DFT results

TASK predicts that CsGaSe₂ (cesium gallium selenide) (C2) has an electron effective mass of 1.34 electron masses.

r2SCAN gives AlPS₃Se (P1) (+1.6% biaxial strain parallel to (001)) an energy relative to the unstrained cell of 0.831 meV/atom and a mean in-plane stress, positive in tension of 0.352 GPa.

PBEsol+SOC predicts that the Pt-Cd compound Pt₃Cd (P-6m2) has a density of states within about 0.2 eV of the Fermi level of 0.988 states/eV per atom.

PET-OMAD-S+D3(BJ) (machine-learned potential) gives HfZrSe10 (Amm2) a bulk modulus of 38 GPa.

HSE06 gives Lu₂InSn₃O₆ (lutetium indium tin oxide) (C2/m) (-2% biaxial strain parallel to (010)) a density of states within about 0.4 eV of the Fermi level of 0.111 states/eV per atom and a mean in-plane stress, positive in tension of -4.817 GPa.

LDA gives Hf2ZrS4Se2 (Cm) an energy of mixing from Hf3S4Se2 and Zr3S4Se2 in the P31m structure of 0.300 meV/atom.

r2SCAN predicts that MgLu₂O₄ (magnesium lutetium oxide) (Imma) has a lowest optical phonon at the zone centre (negative if imaginary) of 87.30 cm⁻¹, a mean lattice thermal conductivity at 300 K of 9.382 W/(m K) and a mean lattice thermal conductivity at 300 K with a single isotope of each element of 9.397 W/(m K).

r²SCAN+D4 gives KCuCl₂ (potassium copper chloride) (I-42d) (+0.75% biaxial strain parallel to (001)) a lowest optical phonon at the zone centre (negative if imaginary) of 50.70 cm⁻¹, a mean electronic relative permittivity of 3.167 and a long-wavelength refractive index (mean over directions) of 1.780.

SG4 gives ordered LaSBr₀.₅I₀.₅ (Pmm2) a hole mass (harmonic mean over directions) of 0.759 m_e.

HISS gives Pb₂CrO₄ (lead chromium oxide) (I4/mmm) a magnetic moment of 0.29 μB per atom.

Measurements on unstrained CuInS2 (I-42d) find a volume of 21.04 Å³/atom (diffraction). HSE06 gives chalcopyrite CuInS2 (I-42d) (+2% biaxial strain in the (001) plane) a volume of 21.8 Å³ per atom.

rMS-RPBEl predicts that BAl3N2As2 (P3m1) has a density of states within about 0.2 eV of the Fermi level of 0.232 states/eV per atom.

Measurements on CdN6 (phase not stated) at ambient pressure find a density of 3.24 g/cm³ (orthorhombic). r2SCAN predicts that CdN₆ (cadmium nitride) (C2) (external pressure of 10 GPa) has a density of 4.230 g/cm³, a mean distance to the nearest neighbour of 1.306 Å and a change in volume of -23.05 %.

r²SCAN+SOC predicts that ordered Al₀.₇₅In₀.₂₅P₀.₅Sb₀.₅ (Cm) has a volume of 25.8 Å³ per atom.

Experiment gives unstrained In (I4/mmm) a volume of 26.14 Å³/atom (diffraction). PBEsol+D3(BJ) predicts that In (I4/mmm) (+2% uniaxial strain along [001]) has a volume of 24.3 Å³ per atom.

HSE06 gives zinc fluorosilicate (ZnSiF₆) (R-3) a volume of 11.8 Å³ per atom.

r2SCAN predicts that MgCd₂Te₃ (magnesium cadmium telluride) (Cmc2₁) (-2.25% [001] uniaxial strain) has an energy relative to the unstrained cell of 2.862 meV/atom and a uniaxial stress, positive in tension of -1.154 GPa.

HSE06 predicts that Ba2LuO3F (P4/nmm) (remark: without LO-TO splitting) has a highest zone-center phonon of 577 cm⁻¹.

r²SCAN+D3(BJ) predicts that LaCl (C2/m) (remark: doubtful: this method may have relaxed the cell to another structure than the given one) has a highest zone-centre vibration of the computed cell of 242.1 cm⁻¹.

MACE-MPA-0+D3(BJ) (machine-learned potential) gives Zr2Sn3S7Se3 (P3m1) a shear modulus (Hill average) of 22.42 GPa, a Young's modulus (Hill average) of 56.26 GPa, an elastic constant C11 of 129.2 GPa, an elastic constant C12 of 37.44 GPa, an elastic constant C13 of 12.13 GPa and an elastic constant C33 of 36.22 GPa.

PET-MAD-S 1.6 (machine-learned potential) predicts that MgY₂B₆ (magnesium yttrium boride) (P6/mmm) has a volume of 11.4 Å³ per atom.

PBEsol gives stannite Cu₂HgGeS₄ (ε_biax = +1% in the (110) plane, all other strains zero) an energy relative to the unstrained cell of 2.164 meV/atom and a mean in-plane stress, positive in tension of 1.742 GPa.

HSE06 gives NiPtAl4 (P4/mmm) a density of states within about 0.4 eV of the Fermi level of 0.343 states/eV per atom and an energy of mixing from PtAl2 and NiAl2 in the Fm-3m structure of 6.626 meV/atom.

HSEsol predicts that MoCu2 (I4/mmm) has a density of states within about 0.2 eV of the Fermi level of 0.492 states/eV per atom and a mean Fermi velocity of 6.247 10⁵ m/s.